First-principles data

With SevenNet-0 (machine-learned potential), we obtain for In<sub>6</sub>P<sub>4</sub>SbAs (Cm) (ε<sub>biax</sub> = -1.5% in the (010) plane) a lowest optical phonon frequency at Γ (imaginary shown as negative) of 38.67 1/cm. Calculations on YZr<sub>2</sub>Au (P4mm) with MACE-MPA-0 (machine-learned potential) (remark: without LO-TO splitting) yield a highest Γ-point phonon frequency of 172 1/cm. Calculations on V2Ir3Ga (P4/mmm) with DFT (r2SCAN) yield a ρ<sub>calc</sub> of 15.10 g/cm^3, a mean NN distance of 2.635 angstrom, a lattice parameter a of 2.789 angstrom, a c-axis lattice parameter of 10.58 angstrom and a mean distance d<sub>avg</sub> of the 12 nearest atoms from the Ga site of 2.693 angstrom. Calculations on CuAuAgIn<sub>2</sub> (P3m1) with DFT-PBEsol (remark: without LO-TO splitting) yield a highest Γ-point phonon frequency of 188 1/cm. Calculations on In<sub>4</sub>As<sub>3</sub>Bi (Amm2) with DFT-PBEsol yield an atomic volume of 30 Å3/atom. Calculations on InAl<sub>3</sub>BiAs<sub>3</sub> (Pm) with DFT (r2SCAN) yield an atomic volume of 26 Å3/atom. Calculations on CaGaP (P4/nmm) with DFT (r2SCAN) yield an atomic volume of 23 Å3/atom. Calculations on Nb<sub>4</sub>C<sub>2</sub>SnS (P-6m2) with DFT-PBEsol yield a ρ(300 K) of 20 μΩ cm. With DFT (r2SCAN), we obtain for InSbO<sub>3</sub> (R3m) (pressure: 6 GPa) a relative volume variation of -6.565 %. Calculations on CaSn<sub>3</sub>Se<sub>4</sub> (Pm-3m) with hybrid DFT (HSE06) yield an atomic volume of 27 Å3/atom. Calculations on Na<sub>2</sub>InRhCl<sub>6</sub> (R3) (constrained to the Na<sub>2</sub>LiRhCl<sub>6</sub> lattice) with DFT-PBEsol yield a magnetic moment of 0.2 μB/atom. With DFT (r2SCAN), we obtain for Nb<sub>3</sub>VS<sub>10</sub> (Pm) a reciprocal of the direction-averaged inverse hole effective mass of 0.385 m₀. Calculations on InFeB<sub>2</sub>O<sub>6</sub> (R-3) ([11-20] axis strained uniaxially by +2%) with TASK (remark: not the ground state) yield a calculated VBM–CBM gap of 2.1 eV. With hybrid DFT (HSE06), we obtain for Ca<sub>2</sub>TaNO<sub>3</sub> (Cmcm) an atomic volume of 14 Å3/atom. Calculations on SrCaO2 (I41/amd) (+1.5% uniaxial strain along [110]) with r2SCAN+D3(BJ)-ATM (remark: without LO-TO splitting) yield a highest Γ-point phonon frequency of 363 1/cm. Calculations on RhAgCu<sub>2</sub> (Pmm2) with r2SCAN+SOC yield a density of states within about 0.2 eV of the Fermi energy of 0.736 states/eV per atom and an average Fermi velocity of 3.481 10⁵ m/s. Measurements on unstrained BaTiO3 (orthorhombic, Amm2) find a refractive index of 2.395 (at 589 nm, least principal value). Measurements on unstrained BaTiO3 (tetragonal perovskite, P4mm) find an electronic permittivity of 5.3 (single crystal, ellipsometry). Calculations on orthorhombic perovskite BaTiO<sub>3</sub> (shear strain of +1.12% between the [100] and [001] directions) with DFT-PBEsol yield a lowest optical phonon frequency at Γ (imaginary shown as negative) of 148.4 1/cm, a relative permittivity ε<sub>r</sub> (electronic contribution, averaged over directions) of 5.996 and a zero-frequency electronic refractive index (directional average) of 2.449. Experimentally, Na2ZnO2 (phase not stated) has a formation enthalpy of -188 kcal/mol (298 K). With DFT (r2SCAN), we obtain for Na<sub>2</sub>ZnO<sub>2</sub> (Ibam) a formation energy from the elements of -1.5 eV atom⁻¹. With vdW-DF2, we obtain for In4GaAs5 (Imm2) a lowest optical phonon frequency at Γ (imaginary shown as negative) of 42.22 1/cm. Experiment gives SnO2 (phase not stated) a band gap of 3.5 eV (approximate value, undoped n-type). With DFT-PBEsol, we obtain for SnO<sub>2</sub> (P1) a calculated VBM–CBM gap of 2.3 eV. With r2SCAN+D3(BJ)-ATM, we obtain for InAlWO6 (P-31c) an effective mass of electrons of 1.05 m₀. With HSE12+SOC, we obtain for Ti<sub>3</sub>WN<sub>2</sub> (Imma) a calculated VBM–CBM gap of 0.0 eV. Calculations on CdZn<sub>6</sub>S<sub>7</sub> (R3m) (shear strain of +1.8% between the [11-20] and [0001] directions) with DFT (r2SCAN) yield an energy relative to the unstrained structure of 0.544 meV/atom and a shear stress of 0.477 GPa. Calculations on TaNbVSi<sub>6</sub> (P2) with BEEF-vdW yield an atomic volume of 14 Å3/atom.